Simulation summary

mBJ predicts that barium triselenide (No. 113) ((001) in-plane biaxial strain of +0.75%) has a calculated Eg (direct) of 1.668 eV. In the lab, unstrained BaSe3 (P-421m) shows a smallest direct gap of 1.7 eV (powder, optical absorption edge).

LDA gives ScBN2 (No. 25) (lattice fixed to that of AlBN2) an electronic density of states near the Fermi level (within about 0.2 eV) of 0.184 states/eV per atom.